DFT results

Within PBEsol, AcCoPb2 in Cmcm is found to have a volume of 26 Å³ per atom.

Within r2SCAN, hexagonal Mg₂NiZn₃ in P6₃/mmc is found to have a volume of 15 Å³ per atom.

tetragonal Rb₂LiYBr₆ in I4/m was studied in r2SCAN, where its volume equals 33 Å³ per atom.

monoclinic Ag₂ZnCl₆ in C2/m was studied in r2SCAN+rVV10, where its volume equals 23 Å³ per atom.

tetragonal Ti₂TaCuCd in I4mm was studied in r2SCAN, where its volume equals 17 Å³ per atom.

Within r2SCAN, triclinic FeGeO₃ in P-1 is found to have a volume of 10 Å³ per atom. Experiment gives FeGeO3 (C2/c) a volume of 11.36 Å³/atom (diffraction).

tetragonal Ta₄AlC₅ in I4/m was studied in PBE, where its volume equals 11 Å³ per atom.

cubic LiBeP in F-43m was studied in HSE06, where its volume equals 13 Å³ per atom. When LiBeP (P4/nmm) is measured, the volume is 13.15 Å³/atom (diffraction).

SrCuSn2 in Cmcm was studied in r2SCAN, where its volume equals 25 Å³ per atom. As measured, it has a volume of 25.24 Å³/atom (diffraction).

Within HSE06, AgO in P42/mmc is found to have a volume of 15 Å³ per atom. Experimentally, AgO (C2/c) has a volume of 13.33 Å³/atom (diffraction).

trigonal CaIn₂Te₃I₂ in P3m1 was studied in r2SCAN+rVV10, where its volume equals 37 Å³ per atom.

cubic NaAg in Pm-3m was studied in r2SCAN, where its volume equals 22 Å³ per atom.

Within r2SCAN, monoclinic GeNbS₄ in Pm is found to have a volume of 23 Å³ per atom.

Within r2SCAN, orthorhombic La₂Pd₃Ge₅ in Ibam is found to have a volume of 20 Å³ per atom.

Si7As in P-43m was studied in r2SCAN, where its volume equals 20 Å³ per atom.

rhombohedral Os₂Pt in R-3m was studied in r2SCAN, where its volume equals 14 Å³ per atom.

Within r2SCAN, Zn7Al in Fm-3m is found to have a volume of 15 Å³ per atom.

Within rev-vdW-DF2, rhombohedral SiIBr₃ in R3m is found to have a volume of 38 Å³ per atom.

cubic ScZr₃N₄ in Pm-3m was studied in r2SCAN, where its volume equals 12 Å³ per atom.

Within r2SCAN+rVV10, Rb4PtZnO2 in C2/m is found to have a volume of 26 Å³ per atom.

LiZrNi2 in Fm-3m was studied in r2SCAN, where its volume equals 14 Å³ per atom.

Within r2SCAN, monoclinic Bi₂CdSe₃Br₂ in C2/m is found to have a volume of 32 Å³ per atom.

cubic K₃NbSe₄ in I-43m was studied in HSE06, where its volume equals 33 Å³ per atom.

tetragonal Na₄AlGe in P4/nmm was studied in PBEsol, where its volume equals 29 Å³ per atom.